[PBEsol] LaCoNiAs2 (I-4m2) (remark: without LO-TO splitting): maximum zone-center phonon frequency (no LO-TO splitting) = 252 cm-1
[HSE06] Cs2Mn3Se4 (Ibam), neutral Mn interstitial, 36-atom cell, from the pure elements (remark: not the ground state; doubtful: it includes the strain energy of another functional's geometry): formation energy = 1.75 eV
[PBEsol] Ba6NO3F2 (No. 12), neutral O-site vacancy (V_O) (site 1 of 2), 36-atom host supercell, chemical potentials taken from the elemental phases: formation energy = 5.97 eV
[r2SCAN+rVV10] Mg2Cr2O7 (No. 12): formation enthalpy = -2.37 eV per atom
[PBEsol] RhIn6 (No. 123): density of states within about 0.4 eV of the Fermi energy = 0.475 states/eV per atom
[SCAN+rVV10] CsH2N (P1), neutral H interstitial, 52-atom cell, from the pure elements (remark: doubtful: it includes the strain energy of another functional's geometry): formation energy = 0.52 eV
[LDA] (11-20) GaAlBi2 surface (No. 160), 4.5 Å thin film: computed energy gap = 0.86 eV
[r2SCAN] MgTl2SiSe4 (I-42m): a = 8.130 Å, c-axis lattice parameter = 6.539 Å
[PET-OMat-S (machine-learned potential)] CrGe2 (Pnma): G_Hill = 98.32 GPa, polycrystalline Young's modulus (Hill) = 243.2 GPa, ν_H = 0.237, polycrystalline longitudinal sound velocity = 6.157 km s⁻¹, aggregate shear-wave velocity V_S = 3.615 km s⁻¹, Θ_D (elastic) = 489.1 K
[HSE06] BaSrCaRuO6 (No. 216) (remark: not the ground state; doubtful: the cell and its end members may not have kept one structure): energy relative to the composition-weighted average of Ba2CaRuO6 and Sr2CaRuO6 in their Fm-3m forms = 3.201 meV/atom
[r2SCAN+rVV10] In2AuCoSb2 (R-3m), (11-20) surface, 8.9 Å film: specific surface energy = 0.91 J/m^2
[vdW-DF2] (110) Ti3ZnAl2 surface (No. 123), 7.9 Å thin film (remark: doubtful: it includes the strain energy of another functional's geometry): specific surface energy = 1.39 J/m^2
[SevenNet-l3i5 (machine-learned potential)] RbBrF6 (R-3m), (11-20) surface, 3.9 Å film: specific surface energy = 0.08 J/m^2
[HSE06] cadmium tin phosphide chalcopyrite, Mg incorporated on the Sn sublattice (Mg_Sn), sublattice concentration 1/8: computed largest energy gap near the Fermi level = 1.183 eV, computed HOMO-LUMO energy gap ΔE_HL = 0.000 eV [experiment: undoped CdSnP2 (I-42d): band gap 1.17 eV]
[PBEsol] (010) beta-sodium gallate surface, 3.6 Å thin film: electron affinity = 3.18 eV
[PBEsol] (11-20) La2PdCuGe2 surface (No. 187), 8.6 Å thin film: work function = 3.86 eV
[BLYP] ScBi2InO6 (No. 146), Cd incorporated on the Sc sublattice (Cd_Sc), Cd doping level: 25%: computed largest energy gap near the Fermi level = 2.615 eV, computed HOMO-LUMO energy gap ΔE_HL = 0.257 eV
[MACE-MPA-0 (machine-learned potential)] (001) perovskite ScVO3 surface, 10.0 Å thin film: specific surface energy = 1.51 J/m^2
[HSE06] (100) MgCd4O5 surface (No. 82), 11.8 Å thin film: computed energy gap = 0.93 eV
[HSE06] La3Cu (No. 123) (remark: doubtful: it includes the strain energy of another functional's geometry): formation enthalpy = -0.05 eV per atom
[GAM] InSnBi, (100) film, t ≈ 9 Å, outermost In atoms replaced with Tl: density of states within about 0.2 eV of the Fermi energy = 0.559 states/eV per atom
[PBEsol] UWB4 (No. 65), neutral interstitial O atom (O_i), 24-atom host supercell, chemical potentials taken from the elemental phases: formation energy = -0.20 eV
[HISS] (010) V2CuGa surface (No. 11), 6.2 Å thin film: density of states within about 0.2 eV of the Fermi energy = 0.483 states/eV per atom
[PBEsol] RuRhNiAl3 (P4mm): density of states within about 0.4 eV of the Fermi energy = 0.329 states/eV per atom
[HSE06] BaLaNO (No. 29): a = 7.343 Å, b-axis length = 8.533 Å, c-axis lattice parameter = 6.019 Å
[r2SCAN] ZrPtZn (No. 189): bulk modulus K = 160 GPa
[r2SCAN+D3(BJ)] TaSn2S4Se2 (No. 12), neutral Se self-interstitial (Se_i), 27-atom host supercell, chemical potentials taken from the elemental phases: formation energy = 1.47 eV
[r2SCAN] (110) CaY2Se4 surface (No. 74), 11.6 Å thin film: IP = 5.48 eV
[HSE06] Mg3La, (0001) film, about 8 Å thick, with Ca for the outermost La: computed energy gap = 0.00 eV
[HSE06] NiAg2Cu4 (I4mm), (100) surface, 5.5 Å film: density of states within about 0.2 eV of the Fermi energy = 0.275 states/eV per atom
[SOGGA] wolframite-type ScNbO4 (P2/c), Au substituting for Sc, 1 in 4: computed HOMO-LUMO energy gap ΔE_HL = 0.021 eV
[PBEsol] (110) ScHfRuCo surface (No. 99), 8.9 Å thin film: density of states within about 0.2 eV of the Fermi energy = 0.834 states/eV per atom, largest on-site spin moment = 0.000 Bohr magnetons